ZnGa₂GeN₄ (I4̄2m, tetragonal) | DFT (r2SCAN) | r2SCAN gap without SOC 2.09 eV; vs expt.: ZnGa2GeN4 (alloy, P63mc): band gap 3.02 eV
Ac(BH₄)₃ (Fm3̄c, cubic) | DFT (r2SCAN) | r2SCAN gap without SOC 5.80 eV
Rb₃InV₂O₈ (P3̄m1, trigonal) | DFT (r2SCAN) | r2SCAN gap without SOC 3.90 eV
C11H18O3S2 (P21) | DFT (r2SCAN) | r2SCAN gap without SOC 4.14 eV
BiMgF₅ (C2/c, monoclinic) | DFT (r2SCAN) | r2SCAN gap without SOC 5.57 eV
C₁₃H₇F₆N₅ (C2/c, monoclinic) | DFT (r2SCAN) | r2SCAN gap without SOC 3.38 eV
CsCd₂Zn₂As₃ (P4mm, tetragonal) | DFT (r2SCAN) | r2SCAN gap without SOC 0.17 eV
Tl3Mg2SbS6 (C2/m) | DFT (r2SCAN) | r2SCAN gap without SOC 0.19 eV
NaLuP₂Se₆ (P3̄1c, trigonal) | DFT (r2SCAN) | r2SCAN gap without SOC 2.53 eV
Hg₃ZnS₄ (P4̄3m, cubic) | DFT (r2SCAN) | r2SCAN gap without SOC 0.44 eV
MgZnPtO₄ (Imma, orthorhombic) | DFT (r2SCAN) | r2SCAN gap without SOC 1.36 eV
C6H11Cl3O2 (P21) | DFT (r2SCAN) | r2SCAN gap without SOC 6.00 eV
BaAcF₅ (C2/c, monoclinic) | DFT (r2SCAN) | r2SCAN gap without SOC 7.45 eV
Li₂BaS₂ (I4/mmm, tetragonal) | DFT (r2SCAN) | r2SCAN gap without SOC 2.38 eV
C19H12N2O2S (P-1) | DFT (r2SCAN) | r2SCAN gap without SOC 1.78 eV
YVO₂(SeO₃)₂ (Aem2, orthorhombic) | DFT (r2SCAN) | r2SCAN gap without SOC 1.47 eV; vs expt.: band gap 2.7 eV (powder, UV-vis diffuse reflectance)
Na₂LiInP₂ (Ibam, orthorhombic) | DFT (r2SCAN) | r2SCAN gap without SOC 1.39 eV
LaAuS2 (Pbcm) | DFT (r2SCAN) | r2SCAN gap without SOC 1.60 eV
Cs2TlIrCl6 (Fm-3m) | DFT (r2SCAN) | r2SCAN gap without SOC 2.08 eV
Li₂CaGeCl₆ (C2/c, monoclinic) | DFT (r2SCAN) | r2SCAN gap without SOC 4.56 eV
La₂MoTe₃O₁₂ (Pnma, orthorhombic) | DFT (r2SCAN) | r2SCAN gap without SOC 3.97 eV
KTaS₅ (P2₁/c, monoclinic) | DFT (r2SCAN) | r2SCAN gap without SOC 1.79 eV
YAuSnTe3 (Pnma) | DFT (r2SCAN) | r2SCAN gap without SOC 0.78 eV
Ba2MgP2 (Cmc21) | DFT (r2SCAN) | r2SCAN gap without SOC 1.23 eV
Cs₂CeO₃ (Cmc2₁, orthorhombic) | DFT (r2SCAN) | r2SCAN gap without SOC 2.58 eV
Rb₂Te₂ (Pbam, orthorhombic) | DFT (r2SCAN) | r2SCAN gap without SOC 1.18 eV
K₂CaCdBi₂ (Ibam, orthorhombic) | DFT (r2SCAN) | r2SCAN gap without SOC 0.93 eV
Li3NbO4 (I-43m) | DFT (r2SCAN) | r2SCAN gap without SOC 4.48 eV
Na₄SeS (I4₁/amd, tetragonal) | DFT (r2SCAN) | r2SCAN gap without SOC 2.88 eV
barium thiosilicate (P2₁/m, monoclinic) | DFT (r2SCAN) | r2SCAN gap without SOC 3.55 eV
rubidium lithium molybdate (Cc, monoclinic) | DFT (r2SCAN) | r2SCAN gap without SOC 5.04 eV
scandium iodate (R3̄, rhombohedral) | DFT (r2SCAN) | r2SCAN gap without SOC 4.28 eV; vs expt.: Sc(IO3)3 (P63): band gap 4.52 eV (UV-vis-NIR optical absorption edge)